First-principles data

r²SCAN+U predicts that beta-CrPO4 in Cmcm (remark: without scattering by spins) has a lattice thermal conductivity along the a axis at 300 K from the Boltzmann transport equation with r2SCAN+U of 40.62 W m-1 K-1, a lattice thermal conductivity along the b axis at 300 K (BTE, r2SCAN+U) of 29.51 W m-1 K-1, a lattice thermal conductivity along the c axis at 300 K (BTE, r2SCAN+U) of 29.97 W m-1 K-1, a maximum directional κL at 300 K from the r2SCAN+U phonon Boltzmann transport equation of 40.62 W m-1 K-1 and an orientation-averaged κph at 300 K with all elements monoisotopic (Boltzmann transport, r2SCAN with a Hubbard U correction) of 33.61 W m-1 K-1.
Boltzmann equation in r²SCAN gives chalcopyrite AgGaTe2 a κph anisotropy ratio (max/min, 300 K, r2SCAN-BTE) of 1.02, a smallest eigenvalue of the κL tensor at 300 K (r2SCAN-BTE) of 1.69 W m-1 K-1, a mode-averaged phonon linewidth normalized by frequency at 300 K with the r2SCAN meta-GGA of 3.1 % and a mean κ_lat at T = 300 K obtained by solving the phonon Boltzmann equation with r2SCAN force constants of 1.70 W m-1 K-1. Measurements on AgGaTe2 (I-42d) find a thermal conductivity of 1 W/(m K) (chalcopyrite, 300 K).
optB86b-vdW gives CdSb2F8 in C2/m a formation enthalpy of -2.35 eV atom⁻¹.
HSE predicts that KNaTiO3 in C2/c has a computed band gap of 5.48 eV.
r²SCANh predicts that K2CuSb in Cmcm has a computed direct band gap of 2.01 eV, a crystallographic density Dx of 3.36 g/cm^3 and a formation energy ΔEcp relative to the most competing phases of -7 meV/atom.
G0W0 from r²SCAN, with spin-orbit coupling where it matters, at 300 K gives BaSbO2Br in Cmcm a G0W0 hole density-of-states effective mass of 5.58 m₀.
r²SCAN predicts that BaCaGe in Pnma has a volume of 33.3 Å3/atom.
r²SCAN+rVV10 gives KHg2Cl5 in P2_1/m a volume of 27.1 Å3/atom.
r²SCAN+rVV10 predicts that the (100) surface of PrCrSe3 in Pnma has a surface energy γ of 0.84 J m⁻².
PBEsol, with HSE06's band energies predicts that ordered Sr0.75Ca0.25S in Cmmm has an acoustic scattering fraction of the p-type resistivity ρac/ρ (nearest 5%) of 5 %, a hole transport relaxation time τh of 11 fs, a mobility of holes along the most favourable axis, computed using full matrix elements of 21 cm² V⁻¹ s⁻¹, a thermopower magnitude at a hole density of 10¹⁸ cm⁻³ from the same model of 490 μV/K, a hole DOS effective mass from the HSE06 band structure of 1.27 m₀ and a p-type weighted mobility μp(md*/m0)^(3/2) of 29 cm² V⁻¹ s⁻¹.
r²SCAN gives ε-FeSi in P213 a fraction of the positive contribution to thermal expansion canceled by modes with negative Grüneisen parameters at 300 K (r2SCAN) of 0.00 % and a direction-averaged CLTE at 300 K (full QHA with r2SCAN) of 8.7 ppm/°C. Measurements on FeSi (P213) find a linear thermal expansion coefficient of 15.7 10⁻⁶/K (polycrystal, 273 K, dilatometry).
perturbation theory (r²SCAN) gives CdV2O6 in Pbcn a high-frequency dielectric constant ε∞ used in the AMSET calculation of 6.0.
r²SCAN gives TiVGaC in P6_3mc a volume of 12.6 Å3/atom.
r²SCAN gives ScTiN2 in I41/amd (spin-orbit: if heavy) a minimum over directions of the phonon-limited resistivity ρ at 300 K (r2SCAN, with SOC correction if any) of 21.22 uOhm cm, a ratio of worst-direction to best-direction resistivity in r2SCAN, after any SOC correction of 1.30, a phonon contribution to the resistivity at 77 K from Ziman's formula with the r2SCAN functional and any spin-orbit coupling (SOC) correction of 1.56 uOhm cm, a (1/ρ)(dρ/dT) of the phonon-limited resistivity at 300 K in r2SCAN with any SOC correction of 0.453 % per K, an electron mean free time in the Drude model at 300 K of 7.08 fs and an unscreened plasma frequency ωp from the r²SCAN functional of 5.48 eV.
r²SCAN gives SmTiGe in I4/mmm a formation enthalpy of -0.79 eV atom⁻¹.
r²SCAN+rVV10 predicts that Bi2O2Se in I4/mmm has a formation enthalpy of -1.11 eV atom⁻¹. When Bi2O2Se (I4/mmm) is measured, the formation enthalpy is -437.7 kJ/mol (298 K, temperature dependence of measured decomposition pressure).
r²SCANh predicts that SrCdSi2P4 in I-4 has a computed band gap of 1.17 eV.
r²SCAN gives Fe4Co8Ga3Ge in Pm-3m a largest site-resolved magnetic moment of 2.99 μ_B, a μ_0M_s of 1.35 T, an absolute spin polarisation at the Fermi level of 46 % and an energy change from FM to the most stable non-FM ordering of 123 meV per magnetic atom.
r²SCAN+U gives SrSCl in C2/m a formation enthalpy of -2.06 eV atom⁻¹.
vdW-DF-cx predicts that HfSb2 in P4/nmm has a crystallographic density Dx of 9.86 g/cm^3, a formation energy ΔEcp relative to the most competing phases of 70 meV/atom and a DOS(EF) of 0.40 per eV per atom.
G0W0 from r²SCAN (with r²SCAN's spin-orbit coupling added) predicts that SrGe2O5 in C2/c has a minimum vertical band gap from one-shot GW with spin-orbit coupling of 5.99 eV and a computed energy difference between the lowest direct and fundamental quasiparticle gaps (G₀W₀ including spin–orbit coupling) of 0.00 eV.
HSE gives Ca6TiO8 in Fm-3m a computed band gap of 5.25 eV.
r²SCAN's bands fitted to HSE06's (with spin-orbit coupling) gives InSb3Se6 in R3m a HSE06+SOC band gap of the bands used of 0.22 eV.
r²SCAN predicts that Dy6Fe2In in Immm has a G-modulus of 27 GPa and an elastic modulus (E) of 70 GPa.